DFT results

r2SCAN run on ScRh2CoC (P4/mmm, No. 123), Ir on the Rh site (IrRh), 1 in 12 finished: cell parameter a = 4.094 Å, cell parameter along the c axis = 3.760 Å, mean distance between the dopant and its 2 nearest neighbours = 2.051 Å, per-atom volume change ΔV/V0 = 0.180 %
r2SCAN+D3(BJ) run on In5Ga3Te4Se4 (Cm) finished: cell parameter a = 12.92 Å, lattice parameter b = 4.127 Å, cell parameter along the c axis = 17.67 Å
PBEsol run on PrCu2Ge2 (I4/mmm, No. 139) finished: cell parameter a = 4.080 Å, cell parameter along the c axis = 10.17 Å, D_calc = 8.103 g/cm³, mean NN distance = 2.565 Å, shortest interatomic contact = 2.421 Å; vs expt.: a = 4.154, c = 10.206 Å (CeAl2Ga2 type)
r2SCAN run on Pt2AuAg3 (P-3m1, No. 164), Pb on the Ag site (PbAg), 1 in 18 finished: cell parameter a = 5.687 Å, cell parameter along the c axis = 7.134 Å, mean distance between the dopant and its 12 nearest neighbours = 2.926 Å, per-atom volume change ΔV/V0 = 1.512 %
r2SCAN+D3(BJ) run on GaS (R-3m, No. 166), W on the Ga site (WGa), 1 in 14 finished: cell parameter a = 3.598 Å, cell parameter along the c axis = 23.12 Å, mean distance between the dopant and its 4 nearest neighbours = 2.353 Å, per-atom volume change ΔV/V0 = 0.090 %
r2SCAN run on SrYAgSe3 (P21/m, No. 11) finished: cell parameter a = 8.468 Å, lattice parameter b = 4.168 Å, cell parameter along the c axis = 9.285 Å
r2SCAN run on TaRhSi (Pnma, No. 62), vanadium on the Ta site, 1 in 8 finished: cell parameter a = 6.357 Å, lattice parameter b = 3.729 Å, cell parameter along the c axis = 7.272 Å, mean distance between the dopant and its 15 nearest neighbours = 2.914 Å, per-atom volume change ΔV/V0 = -0.855 %
r2SCAN run on ZnCo11Al6Si12 (P31m) finished: cell parameter a = 6.813 Å, cell parameter along the c axis = 9.165 Å
PBEsol run on SbSe2, S on the Se site (SSe) (3-fold site) in a sheet, 1 in 48 finished: cell parameter a = 4.037 Å, lattice parameter b = 15.31 Å, distance between the outermost atomic planes = 3.223 Å, mean distance between the dopant and its 3 nearest neighbours = 2.647 Å, ΔA_atom/A_atom = -0.123 %
r2SCAN+rVV10 run on WMo3Se8 (Imm2) finished: cell parameter a = 3.305 Å, lattice parameter b = 26.21 Å, cell parameter along the c axis = 5.724 Å
r2SCAN run on GeSi11 (P31m, No. 157), Sb on the Si site (SbSi) (site 5 of 5), 1 in 66 finished: cell parameter a = 6.687 Å, cell parameter along the c axis = 6.354 Å, mean distance between the dopant and its 4 nearest neighbours = 2.576 Å, per-atom volume change ΔV/V0 = 0.725 %
r2SCAN run on SrMg5 (P4/mmm) finished: cell parameter a = 3.593 Å, cell parameter along the c axis = 12.39 Å
r2SCAN run on CaMg6La (P-6m2, No. 187), Ag on the Mg site (AgMg) (site 1 of 2), 1 in 36 (remark: doubtful: the cells may differ in a second way, such as a distortion that only some of them made, so their differences needn't come from the stated change) finished: cell parameter a = 7.023 Å, cell parameter along the c axis = 5.145 Å, mean distance between the dopant and its 12 nearest neighbours = 3.368 Å, per-atom volume change ΔV/V0 = -0.546 %
HSE06 run on RbSbS2 (P-1, No. 2), Se on the S site (SeS) (site 3 of 4), 1 in 16 finished: cell parameter a = 6.674 Å, lattice parameter b = 6.664 Å, cell parameter along the c axis = 12.23 Å, mean shortest interatomic distance from the doping site = 2.537 Å, per-atom volume change ΔV/V0 = 0.954 %
r2SCAN run on MoAl12 (Im-3, No. 204), Nb on the Al site (NbAl), 1 in 48 finished: cell parameter a = 7.542 Å, mean distance between the dopant and its 11 nearest neighbours = 2.820 Å, per-atom volume change ΔV/V0 = 0.279 %
PBEsol run on CoFe (P4mm, No. 99) finished: cell parameter a = 2.787 Å, cell parameter along the c axis = 11.28 Å
r2SCAN run on Hf2Ti4In3 (C2/m, No. 12) finished: cell parameter a = 14.93 Å, lattice parameter b = 3.211 Å, cell parameter along the c axis = 7.901 Å, D_calc = 8.391 g/cm³, mean NN distance = 2.889 Å, cell angle beta (conventional cell) = 111.1 °
HSE06 run on K2LiGaF6 (Fm-3m, No. 225) finished: cell parameter a = 8.004 Å; vs expt.: a = 7.97 Å (powder X-ray diffraction)
r2SCAN+D3(BJ) run on Bi2Te (P-3m1, No. 164), Sn on the Bi site (SnBi) (site 2 of 3), 1 in 24 finished: cell parameter a = 4.447 Å, cell parameter along the c axis = 18.27 Å, mean distance between the dopant and its 6 nearest neighbours = 3.157 Å, per-atom volume change ΔV/V0 = -0.760 %
r2SCAN run on TaNbMoMn (P4mm, No. 99), Cr on the Mn site (CrMn), 1 in 8 finished: cell parameter a = 3.142 Å, cell parameter along the c axis = 6.285 Å, mean distance between the dopant and its 8 nearest neighbours = 2.696 Å, per-atom volume change ΔV/V0 = 0.187 %
PBEsol run on HfAgCuIn, (110) film, about 14 Å thick finished: cell parameter a = 4.603 Å, lattice parameter b = 6.510 Å, mean NN distance = 2.731 Å, distance between the outermost atomic planes = 12.81 Å
HSE06 run on Sc2GaAl5N8 (Cm) finished: cell parameter a = 11.20 Å, lattice parameter b = 6.422 Å, cell parameter along the c axis = 5.085 Å
r2SCAN run on Pd7InGe2 (Fmmm, No. 69), Sb on the Ge site (SbGe), 1 in 6 finished: cell parameter a = 5.733 Å, lattice parameter b = 5.732 Å, cell parameter along the c axis = 20.07 Å, mean distance between the dopant and its 8 nearest neighbours = 2.607 Å, per-atom volume change ΔV/V0 = 1.865 %
r2SCAN run on In2Ga2PAs3 (P-4m2, No. 115) finished: cell parameter a = 4.121 Å, cell parameter along the c axis = 11.72 Å